HSE06 predicts that ThHgSbP [#156] has an enthalpy of formation of -0.63 eV per atom.

a calculation of effective masses (r2SCAN on HSE06's structure, without spin-orbit coupling) gives Ba2HfSnO6 [#139] a mean hole effective mass m_h* of 2.02 mₑ, a conduction-band density of states effective mass of 0.51 mₑ, an electron effective mass in the lightest direction of 0.38 mₑ, a m*_e along the heaviest axis of 1.06 mₑ, an energy separation to the next conduction band at the CBM of 0.80 eV and a density of states effective mass of holes m_dh of 5.97 mₑ.

r2SCAN+rVV10 gives Rb2MoSe4 [#62] (remark: without LO-TO splitting) a top zone-centre optical mode of 367 cm^-1.

r2SCAN+rVV10 gives Li3Br3(ClO2)2 [P2] a frequency of the lowest Γ-point optical mode of 34 cm^-1 and a highest optical phonon frequency for q → 0 including the nonanalytic term of 857 cm^-1.

HSE06 predicts that Cu2BeSnS4 [I-42m] has a computed minimum direct energy gap of 1.16 eV and a bandgap calculated with spin–orbit coupling (SOC) of 1.15 eV.

r²SCAN gives AlPS4 [#23] an effective mass of electrons of 1.01 mₑ.

PBEsol gives Li6BaZn2 [#123] a ρ of 2.60 g/cm3 and a Fermi-level density of states of 0.61 per eV per atom.

phonons alone in r2SCAN, at 300 K gives ThIrSn [#189] a mean free path of conduction electrons at room temperature with the r2SCAN meta-GGA of 11.8 nm.

r2SCAN+rVV10 predicts that ZrCu2Hg [Fm-3m] has a ρ of 11.03 g/cm3, a signed distance to the hull of all other phases (positive above) of 27 meV per atom, a cohesive energy of 3.92 eV per atom and a Fermi-level density of states of 0.34 per eV per atom.

r2SCAN+rVV10 gives MoO3 [Pmc21] a ρ of 4.38 g/cm3, a signed distance to the hull of all other phases (positive above) of 25 meV per atom and a cohesive energy of 5.71 eV per atom. As measured, MoO3 (orthorhombic, Pnma) has a cohesive energy of 2136 kJ/mol (atomization energy at 0 K). As measured, MoO3 (rhombic, Pnma) has a density of 4.7 g/cm³.

r2SCAN+rVV10 predicts that Ba2As3P4Br [P21/m] has a ρ of 4.30 g/cm3, a signed distance to the hull of all other phases (positive above) of 31 meV per atom and a cohesive energy of 3.81 eV per atom.

r2SCAN, for the best-conducting or the mean polarisation gives Sn3Sb2Te3 [P4/mmm] an energy of the lowest-lying plasmon mode for the most conducting or the mean polarization of 15.23 eV.

r2SCAN, from the Fermi surface predicts that ZrTiInN [#164] has a mean intraband plasma frequency of 2.85 eV.

r²SCAN predicts that Li3AuTe2 [#72] has an effective mass of electrons of 0.44 mₑ.

r²SCAN predicts that CsCd4As3 [#123] has a volume per atom of 28.1 Å³ per atom. Measurements on it find a volume of 27.29 Å³/atom (200 K, diffraction).

r²SCAN gives Na3NbO4 [#31] an enthalpy of formation of -2.39 eV per atom.